Simulation summary

r²SCAN run on BaSnZnSb2 (space group Cmc21), at 3 GPa finished: lattice constant a = 4.711 Å, lattice constant b = 17.38 Å, lattice constant c = 7.206 Å, density = 6.360 g/cm³, mean distance to the nearest neighbour = 2.920 Å, shortest distance from Sn to its first shell of neighbours = 2.937 Å
r2SCAN+rVV10 run on PbB2SO2F2 (space group Cm, #8) (remark: doubtful) finished: hole mass (harmonic mean over directions) = 0.906 m_e
HSE06+D3(BJ) run on GaSnSe3 (space group P-31m, #162) finished: volume = 24.5 Å³ per atom
PBEsol run on TiAl2 (space group Pmmn, #59) finished: theoretical band gap = 0.00 eV
MGGAC run on NaHSe (space group Ama2) finished: electron effective mass = 0.43 electron masses
r2SCAN+SOC run on ordered Hf0.2Zr0.8 (space group Immm, #71), -1% biaxial strain in the (010) plane finished: volume = 22.6 Å³ per atom
LDA run on Ag3PS4 (space group I-42m, #121) finished: theoretical band gap = 0.93 eV; vs observed: Ag3PS4 (Pmn21): optical gap 2.43 eV (at room temperature, by diffuse reflectance)
HISS run on Ir2CuPtAl4 (space group C222) finished: theoretical band gap = 0.00 eV
PET-MAD-S 1.6 (machine-learned potential) run on Zr6Al2P (space group P-62m, #189) finished: bulk modulus = 101 GPa
LDA run on P (space group P2/m, #10), +0.5% uniaxial strain along [010] finished: density of states within about 0.2 eV of the Fermi level = 0.042 states/eV per atom
Stillinger-Weber (force field) run on zincblende HgTe, -4.5% biaxial strain in the (001) plane, other dimensions held finished: energy relative to the unstrained cell = 41.92 meV/atom, mean in-plane stress, positive in tension = -4.752 GPa
MACE-MPA-0 (machine-learned potential) run on ordered Cd0.5Zn0.5Se0.75Te0.25 (space group C2, #5) finished: shear modulus (Hill average) = 18.02 GPa, Young's modulus (Hill average) = 47.75 GPa, Poisson's ratio (Hill average) = 0.324, longitudinal speed of sound in a polycrystal = 3.619 km/s, transverse speed of sound in a polycrystal = 1.845 km/s, elastic Debye temperature = 202.1 K
r²SCAN run on Pb6S2Te3Se (space group Cm) finished: volume = 31.2 Å³ per atom
PET-OMAD-S (machine-learned potential) run on BaPdZn2 (space group R-3m, #166), +3.6% biaxial strain in the (0001) plane, other dimensions held (remark: without LO-TO splitting) finished: highest zone-center phonon = 146 cm⁻¹
PBEsol run on MnOsAl (space group P4/nmm, #129), -1% uniaxial strain along [100] (remark: without LO-TO splitting) finished: highest zone-center phonon = 383 cm⁻¹
r²SCAN run on PbZrO3 (space group R-3, #148) finished: static dielectric constant = 16.0; vs observed: PbZrO3 (Pbam): static permittivity 110
HSE06 run on IrAu2 (space group I4/mmm) finished: theoretical band gap = 0.00 eV
LDA+U+SOC run on PbCrF6 (space group R-3), on the lattice of PbMoF6 finished: density of states within about 0.2 eV of the Fermi level = 0.657 states/eV per atom, largest spin moment on one atom = 2.122 μB, largest orbital moment on one atom, in size = 0.024 μB
rVV10 run on C4F12P2 (space group P-1, #2) (remark: doubtful) finished: electron effective mass = 3.81 electron masses
HSE06 run on CuZn2AlTe4 (space group I-42m) finished: theoretical smallest direct gap = 2.192 eV
r²SCAN run on Li3AlP2 (space group Ibam, #72) (remark: without LO-TO splitting) finished: highest zone-center phonon = 514 cm⁻¹
PBEsol run on CdSc3Ag2 (space group P4/mmm, #123) finished: density of states within about 0.2 eV of the Fermi level = 0.887 states/eV per atom
MACE-MPA-0 (machine-learned potential) run on MgSc2Se (space group R-3m, #166) finished: volume = 22.9 Å³ per atom
PBEsol run on Sc2Zr2Cu (space group I4/mmm, #139) finished: bulk modulus = 86 GPa
PBEsol run on K2CrH5 (space group P4/mmm, #123) (remark: not the ground state; doubtful) finished: electron effective mass = 0.69 electron masses
r²SCAN run on CaRhGeSi2 (space group I4mm, #107) finished: volume = 17.8 Å³ per atom
GFN1-xTB (tight binding) run on ordered Ga0.4Al0.6As (space group Cm, #8), at 4 GPa finished: volume = 21.4 Å³ per atom
r2SCAN+rVV10 run on Ca2CuO3 (space group Immm) finished: density of states within about 0.2 eV of the Fermi level = 0.114 states/eV per atom
PBEsol run on GaAl2As3 (space group C222, #21) (remark: doubtful) finished: static dielectric constant = 12.8
HSE06 run on ordered GeS0.5Te0.5 (space group Cm, #8), +0.5% biaxial strain in the (001) plane finished: theoretical band gap = 0.92 eV
HSE06 run on Hf3Rh (space group Fm-3m, #225) finished: bulk modulus = 136 GPa
SOGGA run on TaRh2Ga (space group P4/mmm, #123) finished: volume = 14.3 Å³ per atom